Formula	Space group	experiment	Method	Computed bandgap [eV]
NbSeS	R3m	-	rev-vdW-DF2	0.00
In<sub>3</sub>CuSb<sub>2</sub>Te<sub>2</sub>	P-4m2	-	HSE06+D3	0.72
Cu<sub>2</sub>Rh	P-3m1	-	r2SCAN	0.00
InAsTe	Pnma	-	HSE06	0.72
In<sub>4</sub>Te<sub>3</sub> (tetraindium tritelluride)	Pnnm	band gap = 0.48 eV (In4Se3 type, orthorhombic, direct)	HSE06	0.52
InCdAgS<sub>3</sub>	C222<sub>1</sub>	-	HSE06+D3	1.70
Cd3ZnS4	P-43m	-	HSE06	2.37
GaInAg<sub>2</sub>Te<sub>4</sub>	I-4	AgGa0.5In0.5Te2 (alloy, I-42d): band gap = 1.14 eV (film, optical absorption)	r2SCANh	1.19
Ag<sub>2</sub>PbO<sub>2</sub> (silver plumbite)	C2/c	-	HSE06	2.47
Sc<sub>2</sub>Ge<sub>2</sub>O<sub>7</sub> (scandium pyrogermanate)	P2<sub>1</sub>/m	-	HSE06	5.41
InTe<sub>3</sub>	P2<sub>1</sub>/m	-	HSE06	0.00
MoGe	P2<sub>1</sub>3	-	HSE06	0.00
GaInS<sub>3</sub>	Cmc2<sub>1</sub>	GaInS3 (P61): band gap = 2.73 eV (imaging spectroscopic ellipsometry)	HSE06	2.59
Na2BrCl	R-3m	-	HSE06	5.60
BiCd<sub>4</sub>O<sub>10</sub>B<sub>3</sub>	Cm	-	HSE06	3.56
TiCuPS<sub>5</sub>	P-1	-	HSE06+D3	1.45